formula & space group & case & functional & remark & highest Γ-point phonon frequency [cm-1] & experimental value \\
\hline
intermetallic Ag₂CuAl₃ & P-3m1, #164 & - & PBEsol & without LO-TO splitting & 280 & - \\
In2AlGaP2Sb2 & Cm & -0.8% biaxial strain in the (010) plane & r2SCAN & without LO-TO splitting & 366 & - \\
In3Al2P4Sb & R3m & - & PET-OMAD-S (machine-learned potential) & without LO-TO splitting & 429 & - \\
CuBiTiS4 & Imma & - & r2SCAN & without LO-TO splitting & 340 & - \\
zinc-blende BP & F-43m & -1.6% uniaxial strain along [001] & r2SCAN & without LO-TO splitting & 828 & unstrained BP (zinc blende, F-43m): highest zone-centre phonon 794 cm⁻¹ (300 K, Raman scattering) \\
Li2 Ra1 S4 Si1 & I-42m, #121 & - & r2SCAN+D3(BJ) & without LO-TO splitting & 512 & - \\
intermetallic Hg₇Sn & Fm-3m, #225 & - & MACE-MPA-0 (machine-learned potential) & without LO-TO splitting & 66 & - \\
Br2 Hf1 I4 Tl2 & C2/m, #12 & - & PBEsol & without LO-TO splitting & 199 & - \\
As4 Cs1 Mg3 Rb1 Si1 & P2, #3 & - & r2SCAN & without LO-TO splitting & 379 & - \\
lead cadmium telluride (Pb₃CdTe₄) & C2/m, #12 & - & GFN1-xTB (tight binding) & without LO-TO splitting & 150 & - \\
K2Li4BiSb & Pmm2 & -2.25% uniaxial strain along [001], other dimensions held & PBEsol & without LO-TO splitting & 389 & - \\
fluorite-type PtAl₂ & Fm-3m, #225 & +2.4% uniaxial strain along [111] & rev-vdW-DF2 & without LO-TO splitting & 287 & - \\